Calculated properties

V2Ni2PtPd in Pmm2, #25, ε_biax = -1% in the (100) plane
functional: r2SCAN meta-GGA
volume per atom: 12.6 Å^3/atom

LiVTe2 in P63/mmc, #194
functional: DFT-LDA
volume per atom: 20.1 Å^3/atom

NiAs-type AlAs
functional: DFT-LDA
volume per atom: 17.6 Å^3/atom
lab value: AlAs (F-43m): volume 22.67 Å³/atom (diffraction)

HfCo2ZnGe2 in P-3m1
functional: DFT-LDA
volume per atom: 13.4 Å^3/atom

ordered Sr0.25Ca0.75S in R-3m, #166
functional: LAK
volume per atom: 24.7 Å^3/atom

1T-HfSe2
functional: r²SCAN+rVV10
volume per atom: 25.2 Å^3/atom

CoPt7 in Fm-3m, #225
functional: PET-OMat-S (machine-learned potential)
volume per atom: 15.2 Å^3/atom

Al4PAsSb2 in Pmm2, #25
functional: HSE06 hybrid DFT
volume per atom: 25.3 Å^3/atom

BaSrZnWO6 in F-43m
functional: TM
volume per atom: 13.1 Å^3/atom

hcp Hf in P63/mmc, -1% biaxial strain in the (10-10) plane
functional: PET-MAD-S 1.6 (machine-learned potential)
volume per atom: 22.2 Å^3/atom
lab value: unstrained Hf (P63/mmc): volume 22.35 Å³/atom (diffraction)

Sr2SCl2 in P-3m1, #164
functional: PET-OMAD-S+D3(BJ) (machine-learned potential)
volume per atom: 26.3 Å^3/atom

Pb2HgSn2S5 in R-3m
functional: GGA-PBEsol
volume per atom: 23.7 Å^3/atom

CuTlO2 in R-3m, #166
functional: GGA-PBEsol
volume per atom: 15.3 Å^3/atom

Na2LiTaS4 in P-42m, -2% uniaxial strain along [100]
functional: r2SCAN meta-GGA
volume per atom: 35.5 Å^3/atom

BaPdP in P63/mmc, #194
functional: WC
volume per atom: 23.8 Å^3/atom

cubic spinel Ge3N4, at a pressure of 10 GPa
functional: GGA-PBEsol
volume per atom: 9.6 Å^3/atom

CdZn4S2Te3 in R3m, +1.6% biaxial strain in the (10-10) plane
functional: GGA-PBEsol
volume per atom: 25.9 Å^3/atom

MgZn4Te5 in I-4
functional: GGA-PBEsol
volume per atom: 29.0 Å^3/atom

BaAg2Te2 in I4/mmm, #139
functional: r2SCAN meta-GGA
volume per atom: 29.5 Å^3/atom

TiAuIn2 in P4/mmm, #123, uniaxial [001] strain of -1.2%
functional: PET-OMat-S (machine-learned potential)
volume per atom: 19.6 Å^3/atom

SrHOCl in P63mc, #186
functional: GGA-PBEsol
volume per atom: 18.0 Å^3/atom

CeFeGe3 in I4mm, #107, uniaxial [001] strain of -2%
functional: r2SCAN meta-GGA
volume per atom: 17.8 Å^3/atom

NaLuS2 in R-3m, #166, ε_biax = -3% in the (0001) plane
functional: r2SCAN meta-GGA
volume per atom: 20.7 Å^3/atom
lab value: unstrained NaLuS2 (R-3m): volume 21.69 Å³/atom (300 K, diffraction)

HfMo in Fd-3m, #227
functional: HSE06 hybrid DFT
volume per atom: 18.0 Å^3/atom